DFT results

1. NbW2PdSi5 [Cm]: DFT-r2SCAN volume 14 Å³ per atom
2. hafnium titanate [I-4m2]: DFT-PBE volume 13 Å³ per atom
3. TaVSe5 [Pm]: PBE+D3(BJ) volume 27 Å³ per atom
4. Mg2CdZn3S6 [P3m1]: DFT-PBEsol volume 21 Å³ per atom
5. hexagonal-diamond germanium [P63/mmc], +3% uniaxial strain along [11-20]: PET-OMAD-S (machine-learned potential) volume 23 Å³ per atom [measured: unstrained Ge (Fd-3m): volume = 22.63 Å³/atom (298 K, diffraction)]
6. Cd4MnSe5 [R3m], at 1 GPa: DFT-PBEsol volume 27 Å³ per atom
7. tin dioxide [P3121], +1% biaxial strain in the (10-10) plane: DFT-PBE volume 19 Å³ per atom [measured: unstrained SnO2 (P42/mnm): volume = 11.92 Å³/atom (diffraction)]
8. HfZr3O8 [Amm2], -0.75% biaxial strain in the (001) plane: DFT-PBE volume 11 Å³ per atom